Calculated properties

orthorhombic perovskite terbium scandate by DFT-HSE06 (remark: 4f levels left out) => computed band gap 6.4 eV [measured: TbScO3 (Pnma): optical gap = 5.61 eV (extrapolated as a direct edge, at an unstated temperature, by spectroscopic ellipsometry, on a film)]
rhombohedral Ba$_3$Ir$_2$O$_9$ (R$\bar{3}$c) by DFT-HSE06 => computed least direct gap 2.35 eV, computed band gap with spin-orbit coupling 2.14 eV